crystal & space group & method & result & experimental value \\
\hline
Mg$_{2}$SeTe & R3m & DFT-PBEsol & lowest optical-branch frequency at the BZ center (negative for an imaginary mode) 44.08 cm⁻¹; orientation-averaged phonon thermal conductivity at room temperature 9.012 W/(m K); lattice contribution to the thermal conductivity normal to the c axis at room temperature 9.764 W/(m K); c-axis lattice thermal conductivity at room temperature 7.507 W/(m K); Tr(κ$_{L}$)/3 at room temperature with zero isotopic mass variance 9.380 W/(m K) & - \\
Cr$_{2}$NiPt$_{5}$ & I4/mmm & v2-sregTM & magnetic moment 0.82 μ_B/atom & - \\
CdPdNiIn & F-43m & SevenNet-l3i5 (machine-learned potential) & bulk elastic modulus 122 GPa & - \\
B2 CoGa & - & DFT (LDA) & E$_{form}$ -0.40 eV atom⁻¹ & formation enthalpy = -0.37 eV/atom (B2) \\
PdMgF$_{6}$ & R-3 & optB88-vdW & volume 12.0 Å³/atom & volume = 12.06 Å³/atom (diffraction) \\
Ga$_{5}$InN$_{6}$ & P3m1 & GAM & calculated direct band gap 0.914 eV & - \\
KGaSnS$_{4}$ & I-4 & DFT-r2SCAN & ε$_{s}$ 7.4 & - \\
BaTiRuAs$_{2}$ & I-4m2 & DFT-PBEsol & (ρλ)_c 69.68 10⁻¹⁶ Ω m² & - \\